Computed values

When WSSe (P3m1) is measured, the optical gap is 1.89 eV (film, 1 layer, 4 K, reflectance contrast and photoluminescence). At the r2SCAN+rVV10 level, WSSe (P-6m2) (keeping the ReSSe lattice) shows a computed band gap of 0.93 eV.

According to GW (G₀W₀@PBE), W2Se3S (Pm) has a computed band gap of 1.41 eV.

Experiment gives Bi2Se3 (R-3m) a band gap of 0.2 eV (trigonal layered, optical measurement). According to HSE06@PBE, rhombohedral Bi2Se3 (R-3m) has a computed band gap of 0.52 eV.

According to BLYP, AlAu4Ag (P-6m2) has a computed band gap of 0.00 eV.

According to GW (G₀W₀@PBE), Mg3ZnO4 (Pm-3m) (+0.5% uniaxial strain along [110]) has a computed band gap of 4.19 eV.

Experimentally, unstrained PbFCl (P4/nmm) has a band gap of 5.2 eV (single crystal, reflection spectroscopy). At the HSE06@PBE level, matlockite (PbFCl) (P4/nmm) (-1% equibiaxial strain in (100)) shows a computed band gap of 4.47 eV.

As measured, unstrained OsP2 (Pnnm) has an optical gap of 1.2 eV (ceramic, 298 K, diffuse reflectance). According to GW (G₀W₀@PBE), marcasite-type OsP2 (Pnnm) (+2% [100] uniaxial strain) has a computed band gap of 0.91 eV.

In the lab, unstrained ZnS (sphalerite, F-43m) shows a band gap of 3.7 eV (0 K). At the LDA level, zinc-blende ZnS (-1.5% equibiaxial strain in (001)) shows a computed band gap of 1.80 eV.

Experimentally, unstrained ThO2 (Fm-3m) has a band gap of 5.75 eV. At the PBEsol level, fluorite ThO2 (-1% equibiaxial strain in (001)) shows a computed band gap of 4.42 eV.

According to PBE, a freestanding sheet of Ga3Tl3Se2STe3 has a computed band gap of 0.00 eV.

According to LAK, MoAl (Cmme) has a computed band gap of 0.00 eV.

According to PBEsol, NiMnSb6 (C2/m) has a computed band gap of 0.00 eV.

Measurements on ZnMgO2 (alloy, P63mc) find a band gap of 4.5 eV (film). At the HSE06@PBE level, ZnMgO2 (P3m1) (-2% equibiaxial strain in (0001)) shows a computed band gap of 3.49 eV.

In the lab, GeO2 (P3121) shows a band gap of 6.6 eV (hexagonal, quartz type). According to HSE06@PBE, α-quartz GeO2 (P3121) has a computed band gap of 5.05 eV.

At the GLLB-SC level, CdZn5S6 (P3m1) (at 0.5 GPa) shows a computed band gap of 2.99 eV.

According to HSE06, InAl2P3 (P3m1) has a computed band gap of 1.96 eV.

At the TPSS level, hexagonal InNi2 (P63/mmc) (6 GPa) shows a computed band gap of 0.00 eV.

According to PBEsol, AgAuO (Cmme) (at 2.5 GPa) has a computed band gap of 0.41 eV.

At the PBE level, CdBaSbF (P4/nmm) shows a computed band gap of 0.38 eV.

At the HSE06@PBE level, GeSi2O6 (C2) (uniaxially strained by +1.5% along [010], zero transverse strain) shows a computed band gap of 6.47 eV.

At the PBEsol level, a sheet of MoSeTe (-1.5% biaxial strain in its plane) shows a computed band gap of 0.00 eV.

At the GW (G₀W₀@PBE) level, Be4SeTe3 (P-4m2) shows a computed band gap of 2.78 eV.

According to PBE, Cs2ClBr (P4mm) (-1.5% equibiaxial strain in (001)) has a computed band gap of 4.45 eV.

At the PBE0@PBE level, AuBr (P42/ncm) (+1.6% biaxial strain in the (001) plane, other dimensions held) shows a computed band gap of 3.24 eV.

Measurements on unstrained TiSrO3 (Pm-3m) find a band gap of 3.2 eV (298 K). According to GW (G₀W₀@PBE), cubic TiSrO3 (ε_biax = +2.4% in the (001) plane, all other strains zero) has a computed band gap of 2.98 eV.

According to RPBE+D3, GeSiO4 (P21) (+1.6% [001] uniaxial strain) has a computed band gap of 4.32 eV.

At the PBEsol level, SnTiPb2O6 (P4/mmm) shows a computed band gap of 1.83 eV.

According to HSE06, Ge3Bi2Se3Te3 (C2/m) has a computed band gap of 0.00 eV.

According to HSE06, WMoS3Se (P3m1) has a computed band gap of 1.11 eV.

According to optB86b-vdW, TiNiTl (P-62m) has a computed band gap of 0.00 eV.

According to PBEsol+D3(BJ), SnInAg7Au (Pm) has a computed band gap of 0.00 eV.

Experimentally, TaO2 (P42/mnm) has a band gap of 0.3 eV (film, spectroscopic ellipsometry). At the LDA level, TaO2 (P42/mnm) (keeping the HfO2 lattice) shows a computed band gap of 0.00 eV.